SrCd2As2 (C2/m, #12)
functional: DFT (PBEsol)
incompressibility: 53 GPa

HfSiC2 (P-4m2, #115), +2% isotropic strain within the (001) plane
functional: DFT (PBEsol)
incompressibility: 161 GPa

SiSn (P-6m2, #187)
functional: DFT (PBEsol)
incompressibility: 62 GPa

MgCdSe2 (P3m1, #156)
functional: PET-OMAD-S (machine-learned potential)
incompressibility: 47 GPa

zinc-blende ZnS (F-43m, #216)
functional: DFT (PBEsol)
incompressibility: 79 GPa
expt.: bulk modulus 78 GPa (cubic, polycrystal, 293 K, isotropic average from single-crystal data)

TiSi3Ru4 (Im-3m, #229)
functional: PET-OMAD-S (machine-learned potential)
incompressibility: 249 GPa

α-titanium (P63/mmc, #194), under an applied pressure of 15 GPa
functional: DFT (PBEsol)
incompressibility: 168 GPa
expt.: Ti (P63/mmc) at ambient pressure: bulk modulus 107.3 GPa (300 K)

Na (Im-3m)
functional: DFT (PBEsol)
incompressibility: 8 GPa
expt.: bulk modulus 6.4 GPa (298 K)

alpha-germanium
functional: DFT (PBEsol)
incompressibility: 67 GPa
expt.: bulk modulus 75 GPa (4-coordinated)

CdCS3 (R-3c, #167)
functional: SevenNet-0+D3(BJ) (machine-learned potential)
incompressibility: 55 GPa

BeZn2S2Se (P3m1, #156)
functional: PET-OMat-S (machine-learned potential)
incompressibility: 69 GPa

Li5Zr2 (R-3m, #166)
functional: PET-OMat-S (machine-learned potential)
incompressibility: 27 GPa

TlBiSe2 (R-3m)
functional: DFT (PBEsol)
incompressibility: 42 GPa
expt.: bulk modulus 35.1 GPa (powder, equation of state under pressure)

AlBNSb (R3m, #160)
functional: DFT (PBEsol)
incompressibility: 116 GPa

indium(II) telluride (Fm-3m, #225)
functional: DFT (PBE)
incompressibility: 41 GPa
expt.: bulk modulus 69.7 GPa (6-coordinate)

wurtzite cadmium(II) selenide (P63mc, #186), under an applied pressure of 1 GPa
functional: DFT (PBEsol)
incompressibility: 57 GPa
expt.: CdSe (P63mc) at ambient pressure: bulk modulus 53 GPa